{"compound": "NaLi2AcP2", "space_group": "P-3m1", "system": "+0.8% uniaxial strain along [0001]", "method": "DFT-HSE06", "threshold energy for strong absorption (10 per micrometer) [eV]": 2.192, "optical reflectance for 589 nm light [%]": 31.67, "optical constant n at 589 nm": 3.534, "optical extinction coefficient at a wavelength of 589 nm": 0.360, "optical constant n at 193 nm": 2.117, "optical extinction coefficient at a wavelength of 193 nm": 2.424}
{"compound": "Ga2GeS5", "space_group": "No. 63", "method": "DFT-PBEsol", "threshold energy for strong absorption (10 per micrometer) [eV]": 1.812, "optical reflectance for 589 nm light [%]": 31.09, "optical constant n at 589 nm": 3.362, "optical extinction coefficient at a wavelength of 589 nm": 0.700, "optical constant n at 193 nm": 1.911, "optical extinction coefficient at a wavelength of 193 nm": 1.812}
{"compound": "LaCuO2", "space_group": "No. 194", "method": "DFT-r2SCAN", "threshold energy for strong absorption (10 per micrometer) [eV]": 3.008, "optical reflectance for 589 nm light [%]": 15.94, "optical constant n at 589 nm": 2.329, "optical extinction coefficient at a wavelength of 589 nm": 0.000, "optical constant n at 193 nm": 1.915, "optical extinction coefficient at a wavelength of 193 nm": 0.738}
{"compound": "CaMgGe", "space_group": "No. 189", "system": "uniaxial strain ε = +1.6% along [0001]", "method": "PBE0", "remark": "doubtful: the run may have ended in a false, metastable or unconverged electronic or spin state", "threshold energy for strong absorption (10 per micrometer) [eV]": 1.779, "optical reflectance for 589 nm light [%]": 59.10, "optical constant n at 589 nm": 6.137, "optical extinction coefficient at a wavelength of 589 nm": 3.013, "optical constant n at 193 nm": 1.000, "optical extinction coefficient at a wavelength of 193 nm": 1.950}
{"compound": "Sr4GeSeI2", "space_group": "P2/m", "method": "WC", "threshold energy for strong absorption (10 per micrometer) [eV]": 1.301, "optical reflectance for 589 nm light [%]": 29.18, "optical constant n at 589 nm": 2.784, "optical extinction coefficient at a wavelength of 589 nm": 1.186, "optical constant n at 193 nm": 1.759, "optical extinction coefficient at a wavelength of 193 nm": 1.591}
{"compound": "K2NaYCl6", "space_group": "No. 148", "system": "+3% (0001) biaxial strain", "method": "DFT-PBEsol", "threshold energy for strong absorption (10 per micrometer) [eV]": 5.341, "optical reflectance for 589 nm light [%]": 7.639, "optical constant n at 589 nm": 1.764, "optical extinction coefficient at a wavelength of 589 nm": 0.000, "optical constant n at 193 nm": 1.562, "optical extinction coefficient at a wavelength of 193 nm": 0.388}
{"compound": "H2Ca2O3", "space_group": "No. 164", "system": "uniaxial strain ε = -1.6% along [11-20]", "method": "ωB97X", "threshold energy for strong absorption (10 per micrometer) [eV]": 11.26, "optical reflectance for 589 nm light [%]": 4.091, "optical constant n at 589 nm": 1.507, "optical extinction coefficient at a wavelength of 589 nm": 0.000, "optical constant n at 193 nm": 1.571, "optical extinction coefficient at a wavelength of 193 nm": 0.000}
{"compound": "In4AlP4Sb", "space_group": "No. 44", "system": "at 4 GPa", "method": "DFT-PBEsol", "threshold energy for strong absorption (10 per micrometer) [eV]": 2.103, "optical reflectance for 589 nm light [%]": 36.19, "optical constant n at 589 nm": 3.960, "optical extinction coefficient at a wavelength of 193 nm": 2.467}
{"compound": "rock-salt SnTe", "space_group": "No. 225", "method": "DFT-HSE06", "threshold energy for strong absorption (10 per micrometer) [eV]": 0.855, "optical reflectance for 589 nm light [%]": 76.53, "optical constant n at 589 nm": 3.866, "optical extinction coefficient at a wavelength of 589 nm": 6.497, "optical constant n at 193 nm": 1.467, "optical extinction coefficient at a wavelength of 193 nm": 1.416, "measured": "refractive index 6.5"}
{"compound": "SeO2", "space_group": "Pmc21", "system": "+1.5% biaxial strain in the (100) plane", "method": "r2SCAN+D4", "threshold energy for strong absorption (10 per micrometer) [eV]": 4.603, "optical reflectance for 589 nm light [%]": 11.91, "optical constant n at 589 nm": 2.054, "optical extinction coefficient at a wavelength of 589 nm": 0.000, "optical constant n at 193 nm": 2.131, "optical extinction coefficient at a wavelength of 193 nm": 1.236, "measured": "unstrained SeO2 (P42/mbc): refractive index 1.76 (at 589 nm)"}
{"compound": "KRbU2O6", "space_group": "No. 225", "system": "ε = +3% along [111], all other strain components zero", "method": "DFT-PBEsol", "threshold energy for strong absorption (10 per micrometer) [eV]": 2.945, "optical reflectance for 589 nm light [%]": 17.79, "optical constant n at 589 nm": 2.459, "optical extinction coefficient at a wavelength of 589 nm": 0.002, "optical constant n at 193 nm": 1.815, "optical extinction coefficient at a wavelength of 193 nm": 1.287}
{"compound": "CuNbO3", "space_group": "No. 148", "method": "DFT-PBEsol", "threshold energy for strong absorption (10 per micrometer) [eV]": 1.328, "optical reflectance for 589 nm light [%]": 45.64, "optical constant n at 589 nm": 3.339, "optical extinction coefficient at a wavelength of 589 nm": 2.397, "optical constant n at 193 nm": 1.983, "optical extinction coefficient at a wavelength of 193 nm": 1.145}
{"compound": "CuAlS2", "space_group": "No. 194", "method": "DFT-PBEsol", "threshold energy for strong absorption (10 per micrometer) [eV]": 2.556, "optical reflectance for 589 nm light [%]": 28.11, "optical constant n at 589 nm": 3.245, "optical extinction coefficient at a wavelength of 589 nm": 0.188, "optical constant n at 193 nm": 2.638, "optical extinction coefficient at a wavelength of 193 nm": 1.911, "measured": "CuAlS2 (chalcopyrite, I-42d): refractive index 2.4"}
{"compound": "FeSO4", "space_group": "C2/c", "system": "on the lattice of CuSO4", "method": "DFT-HSE06", "threshold energy for strong absorption (10 per micrometer) [eV]": 4.043, "optical reflectance for 589 nm light [%]": 8.260, "optical constant n at 589 nm": 1.807, "optical extinction coefficient at a wavelength of 589 nm": 0.000, "optical constant n at 193 nm": 1.685, "optical extinction coefficient at a wavelength of 193 nm": 0.004}
{"compound": "AuGaSe2", "space_group": "No. 84", "method": "M06-SX", "threshold energy for strong absorption (10 per micrometer) [eV]": 4.270, "optical reflectance for 589 nm light [%]": 15.82, "optical constant n at 589 nm": 2.321, "optical extinction coefficient at a wavelength of 589 nm": 0.000, "optical constant n at 193 nm": 2.689, "optical extinction coefficient at a wavelength of 193 nm": 1.444}
{"compound": "CdHfF6", "space_group": "P4/mmm", "system": "P4/mmm order with 67% unlike pairs", "method": "r2SCANh", "threshold energy for strong absorption (10 per micrometer) [eV]": 8.029, "optical reflectance for 589 nm light [%]": 2.588, "optical constant n at 589 nm": 1.383, "optical extinction coefficient at a wavelength of 589 nm": 0.000, "optical constant n at 193 nm": 1.498, "optical extinction coefficient at a wavelength of 193 nm": 0.000}
{"compound": "CO2", "space_group": "No. 136", "system": "at 8 GPa", "method": "PBEsol+D3(BJ)", "threshold energy for strong absorption (10 per micrometer) [eV]": 7.532, "optical reflectance for 589 nm light [%]": 7.197, "optical constant n at 589 nm": 1.733, "optical extinction coefficient at a wavelength of 589 nm": 0.000, "optical constant n at 193 nm": 2.116, "optical extinction coefficient at a wavelength of 193 nm": 0.000, "measured": "CO2 (cubic) at ambient pressure: refractive index 1.4 (at 589 nm, solid CO2)"}
{"compound": "CTe2", "space_group": "No. 64", "method": "r2SCAN+D3(BJ)", "threshold energy for strong absorption (10 per micrometer) [eV]": 1.368, "optical reflectance for 589 nm light [%]": 41.25, "optical constant n at 589 nm": 3.126, "optical extinction coefficient at a wavelength of 589 nm": 2.064, "optical constant n at 193 nm": 2.099, "optical extinction coefficient at a wavelength of 193 nm": 0.769}
{"compound": "PbBi2Ta2O9", "space_group": "No. 139", "method": "SCAN", "threshold energy for strong absorption (10 per micrometer) [eV]": 3.864, "optical reflectance for 589 nm light [%]": 19.93, "optical constant n at 589 nm": 2.613, "optical extinction coefficient at a wavelength of 589 nm": 0.000, "optical constant n at 193 nm": 2.373, "optical extinction coefficient at a wavelength of 193 nm": 1.957}
{"compound": "Cd3MnS3Se", "space_group": "No. 38", "method": "DFT-r2SCAN", "threshold energy for strong absorption (10 per micrometer) [eV]": 3.110, "optical reflectance for 589 nm light [%]": 19.64, "optical constant n at 589 nm": 2.579, "optical extinction coefficient at a wavelength of 589 nm": 0.163, "optical constant n at 193 nm": 2.083, "optical extinction coefficient at a wavelength of 193 nm": 1.464}
{"compound": "corundum-type Ga2O3", "system": "[11-20]–[1-100] shear strain: +6.75%", "method": "DFT-PBEsol", "threshold energy for strong absorption (10 per micrometer) [eV]": 4.136, "optical reflectance for 589 nm light [%]": 13.58, "optical constant n at 589 nm": 2.167, "optical extinction coefficient at a wavelength of 589 nm": 0.000, "optical constant n at 193 nm": 2.661, "optical extinction coefficient at a wavelength of 193 nm": 0.504, "measured": "Ga2O3 (R-3c): refractive index 2.01 (film, 269 nm, at 633 nm, spectroscopic ellipsometry)"}
{"compound": "InNbO4", "space_group": "No. 13", "system": "uniaxial strain ε = +1% along [010]", "method": "DFT-HSE06", "threshold energy for strong absorption (10 per micrometer) [eV]": 5.210, "optical reflectance for 589 nm light [%]": 13.47, "optical constant n at 589 nm": 2.160, "optical extinction coefficient at a wavelength of 589 nm": 0.000, "optical constant n at 193 nm": 2.574, "optical extinction coefficient at a wavelength of 193 nm": 1.458}
{"compound": "MgAl2O4 spinel", "space_group": "Fd-3m", "system": "-1.5% uniaxial strain along [111]", "method": "DSH", "remark": "doubtful: the k-mesh, or the interpolation on it, may be too coarse", "threshold energy for strong absorption (10 per micrometer) [eV]": 9.277}
{"compound": "Ba2CuInO3S", "space_group": "No. 129", "system": "[110]–[001] shear strain: +1.5%", "method": "DFT-HSE06", "threshold energy for strong absorption (10 per micrometer) [eV]": 3.652, "optical reflectance for 589 nm light [%]": 16.47, "optical constant n at 589 nm": 2.361, "optical extinction coefficient at a wavelength of 589 nm": 0.099, "optical constant n at 193 nm": 2.468, "optical extinction coefficient at a wavelength of 193 nm": 0.782}
{"compound": "Pb2YSbO6", "space_group": "No. 225", "system": "cell parameters taken from Ba2YSbO6", "method": "DD-RSH-CAM", "threshold energy for strong absorption (10 per micrometer) [eV]": 4.833, "optical reflectance for 589 nm light [%]": 14.41, "optical constant n at 589 nm": 2.224, "optical extinction coefficient at a wavelength of 589 nm": 0.000, "optical constant n at 193 nm": 2.313, "optical extinction coefficient at a wavelength of 193 nm": 1.499}
{"compound": "NaHSe", "space_group": "No. 129", "method": "N12", "threshold energy for strong absorption (10 per micrometer) [eV]": 4.345, "optical reflectance for 589 nm light [%]": 12.49, "optical constant n at 589 nm": 2.093, "optical extinction coefficient at a wavelength of 589 nm": 0.000, "optical constant n at 193 nm": 1.791, "optical extinction coefficient at a wavelength of 193 nm": 1.590}
{"compound": "RbCO", "space_group": "No. 139", "method": "DFT-r2SCAN", "threshold energy for strong absorption (10 per micrometer) [eV]": 4.846, "optical reflectance for 589 nm light [%]": 7.897, "optical constant n at 589 nm": 1.782, "optical extinction coefficient at a wavelength of 589 nm": 0.000, "optical constant n at 193 nm": 2.123, "optical extinction coefficient at a wavelength of 193 nm": 0.755}
{"compound": "KRhGeS4", "space_group": "No. 74", "system": "cell parameters taken from AgRhGeS4", "method": "DFT-PBEsol", "threshold energy for strong absorption (10 per micrometer) [eV]": 1.837, "optical reflectance for 589 nm light [%]": 37.73, "optical constant n at 589 nm": 3.938, "optical extinction coefficient at a wavelength of 589 nm": 0.956, "optical constant n at 193 nm": 2.162, "optical extinction coefficient at a wavelength of 193 nm": 1.830}
{"compound": "8H-SiC", "method": "GW (G₀W₀@HSE06)", "threshold energy for strong absorption (10 per micrometer) [eV]": 5.755, "optical reflectance for 589 nm light [%]": 18.77, "optical constant n at 589 nm": 2.529, "optical extinction coefficient at a wavelength of 589 nm": 0.000, "optical constant n at 193 nm": 3.660, "optical extinction coefficient at a wavelength of 193 nm": 0.472, "measured": "SiC (4H, P63mc): refractive index 2.7"}
{"compound": "Tl2ZnF4", "space_group": "No. 139", "system": "-1% (001) biaxial strain", "method": "DFT-PBEsol", "threshold energy for strong absorption (10 per micrometer) [eV]": 3.692, "optical reflectance for 589 nm light [%]": 12.47, "optical constant n at 589 nm": 2.092, "optical extinction coefficient at a wavelength of 589 nm": 0.000, "optical constant n at 193 nm": 2.003, "optical extinction coefficient at a wavelength of 193 nm": 1.104}
{"compound": "BaMg3Ge8O20", "space_group": "No. 6", "method": "DFT-r2SCAN", "threshold energy for strong absorption (10 per micrometer) [eV]": 4.818, "optical reflectance for 589 nm light [%]": 10.29, "optical constant n at 589 nm": 1.945, "optical extinction coefficient at a wavelength of 589 nm": 0.000, "optical constant n at 193 nm": 2.180, "optical extinction coefficient at a wavelength of 193 nm": 0.382}
{"compound": "orthorhombic perovskite CaZrO3", "system": "uniaxial strain ε = -1.6% along [010]", "method": "DFT-PBEsol", "threshold energy for strong absorption (10 per micrometer) [eV]": 4.407, "optical reflectance for 589 nm light [%]": 15.04, "optical constant n at 589 nm": 2.267, "optical extinction coefficient at a wavelength of 589 nm": 0.000, "optical constant n at 193 nm": 2.176, "optical extinction coefficient at a wavelength of 193 nm": 1.557, "measured": "unstrained CaZrO3 (orthorhombic perovskite, Pnma): refractive index 2.05 (at 589 nm, least principal value)"}